Simulation summary

Formula & Space group & Case & Method & Remark & Total magnetic moment per atom [μB per atom] & lab value \\
\hline
hexagonal close-packed Ni & - & ε_[0001] = +3%, uniaxial & PBEsol+SOC & - & 0.61 & unstrained Ni (Fm-3m): saturation moment per atom 0.606 μB (extrapolated to 0 K) \\
LaFeO$_3$ & #62 & - & MS-B86bl & - & 0.20 & saturation moment per atom 0.0088 μB (orthorhombic perovskite, single crystal, in a saturating field, weak ferromagnetic moment of canted antiferromagnet, bulk) \\
Mn$_6$SiGeC$_2$ & #121 & biaxial ε$_∥$ = +2%, (001) plane & DFT (r2SCAN) & - & 1.51 & - \\
USn$_3$ & #221 & - & hybrid DFT (HSE06) & not the ground state; doubtful & 0.65 & - \\
magnesiochromite (MgCr$_2$O$_4$) & - & - & DSH & not the ground state & 0.86 & - \\
Sr$_2$CoZnO$_2$S$_2$ & #156 & - & LDA+U & - & 0.38 & - \\
WRuNi$_2$Ge$_2$ & #99 & - & DFT (r2SCAN) & - & 0.26 & - \\
Fe5CoNi2 & I4/mmm & -2% biaxial strain in the (001) plane & DFT (PBEsol) & - & 1.84 & - \\
LiFeI4 & P2/m & spins alternating (100) planes & HSE03 & doubtful: a label or description may not fit the structure that was computed & 0.00 & - \\
MnPd$_5$As & #123 & biaxial ε$_∥$ = -3%, (001) plane & DFT (PBEsol) & not the ground state & 0.00 & - \\
Mn2SiGe & P21 & - & hybrid DFT (HSE06) & - & 1.19 & MnSi0.5Ge0.5 (alloy, B20 cubic chiral, P213): saturation moment per atom 0.5 μB (high-field magnetization) \\
Sc$_2$FeVO$_6$ & #146 & - & r2SCAN+rVV10 & - & 0.58 & - \\